DFT results

| crystal | space group | system | functional | remark | result | measured |
|---|---|---|---|---|---|---|
| BiY₆O₁₂ | R3̄ | -2.4% uniaxial strain along [0001] | HISS | - | mean atomic volume 13.5 Å^3/atom | - |
| ordered AlP₀.₂₅As₀.₇₅ | Pmm2 | -3% uniaxial strain along [001] | PET-MAD-S 1.6 (machine-learned potential) | - | mean atomic volume 22.1 Å^3/atom | - |
| Hf5ZrO6 | P-6 | - | r2SCAN+SOC | - | mean atomic volume 12.5 Å^3/atom | - |
| CdBeSe₂ | Pmn2₁ | - | r²SCAN | doubtful | hole conductivity effective mass (directional harmonic mean) 0.758 m0 | - |
| beta-HgS | - | -0.5% uniaxial strain along [001] | PET-MAD-S 1.6+D3(BJ) (machine-learned potential) | - | mean atomic volume 25.7 Å^3/atom | unstrained HgS (F-43m): volume = 25.05 Å³/atom (diffraction) |
| InGa5Sb4As2 | P1 | - | HLE17 | - | theoretical band gap 0.00 eV | - |
| MoTa₂N₃ | R32 | - | HISS | - | mean atomic volume 10.3 Å^3/atom | - |
| ordered Al₀.₅Ga₀.₅N | R3m | - | GGA-PBEsol | - | ρ_calc 4.737 g/cm3; mean NN distance 1.910 Å; unit cell dimension a 3.139 Å; unit-cell parameter c 30.75 Å; ⟨dNN⟩ (Al site, 4-fold coordination) 1.907 Å | - |
| MnPd5 | Cmmm | - | HSE03 | - | magnetic moment per atom 1.00 μB/atom | - |
| ZnAg₃La₄ | P4/mmm | - | optB88-vdW | - | theoretical band gap 0.00 eV | - |
| ZnSc₂La | P4/mmm | - | r2SCAN+D3(BJ)-ATM | - | formation energy -0.16 eV atom⁻¹ | - |
| CaS₂ | Immm | - | r²SCAN | - | formation energy -1.49 eV atom⁻¹ | - |
| SnCdCu₂SeTe₃ | Cm | +1.5% uniaxial strain along [010] | HISS | - | mean atomic volume 28.8 Å^3/atom | - |
| La2Y2Ge2O | I4/mmm | on the lattice of La2Y2Sn2O | HSE | doubtful: the average over energy may be far from the value at the Fermi level itself, and can even change the other way | electronic density of states near the Fermi level (within about 0.2 eV) 0.857 states/eV per atom | - |
| MoNiF₆ | R3̄ | - | r2SCAN+rVV10 | - | magnetic moment per atom 0.00 μB/atom | - |
| Ta5Ni | C2/m | - | r2SCAN+rVV10 | - | electronic density of states near the Fermi level (within about 0.2 eV) 0.828 states/eV per atom | - |
| SiO₂ | I4̄2d | +2% uniaxial strain along [110] | BKS (force field) | doubtful | mean atomic volume 17.0 Å^3/atom | unstrained SiO2 (P3121): volume = 12.62 Å³/atom (diffraction) |
| AlCuIr₂ | Fm3̄m | - | GGA-PBEsol | - | mean atomic volume 13.1 Å^3/atom | - |
| GaLi₂BSe₄ | I4̄ | - | r²SCAN | - | theoretical minimum direct band gap 3.015 eV | - |
| TaRu4CN4 | P3m1 | - | rSCAN | - | theoretical band gap 0.00 eV | - |
| Bi₄Pt₄Ti₂Hf | I4̄2m | - | HSE | - | theoretical minimum direct band gap 1.302 eV | - |
| BiSnCuTe | R3m | - | GGA-PBEsol | - | incompressibility 47 GPa | - |
| SnInPd | P6₃mc | - | LDA (VWN) | - | electronic density of states near the Fermi level (within about 0.2 eV) 0.370 states/eV per atom | - |
| CoWZrSi₂ | I4̄m2 | +3% biaxial strain in the (110) plane, other dimensions held | HSE | - | theoretical band gap 0.00 eV | - |
| InCsBr₂ | R3̄m | +0.75% biaxial strain in the (0001) plane | BLYP | - | mean atomic volume 47.6 Å^3/atom | - |
| PdNbSi | I4mm | - | r2SCAN+SOC | - | electronic density of states near the Fermi level (within about 0.2 eV) 0.515 states/eV per atom; average vF 3.831 10⁵ m/s | - |
| AlHgSBr | P3m1 | - | PET-MAD-S 1.6+D3(BJ) (machine-learned potential) | - | mean atomic volume 27.0 Å^3/atom | - |
| Sr3In4O9 | R32 | - | r²SCAN | - | mean atomic volume 14.7 Å^3/atom | - |
| WTe₂ | R3m | -1.5% biaxial strain in the (0001) plane | HSE | - | theoretical minimum direct band gap 1.656 eV | - |
| WGeSi | I4mm | - | DFT-LDA | - | elastic constant C13 107.7 GPa; elastic constant C33 471.4 GPa; elastic constant C44 182.5 GPa; VRH Poisson's ratio 0.190; longitudinal wave velocity of the polycrystalline aggregate 6.302 km s⁻¹; aggregate shear-wave velocity VS 3.900 km s⁻¹ | - |
| TaO₂At | Cmcm | - | r2SCAN+D3(BJ) | - | electron effective mass 0.48 m0 | - |
| Sr2AuCuAs2 | P-6m2 | - | WC | - | formation energy -0.86 eV atom⁻¹ | - |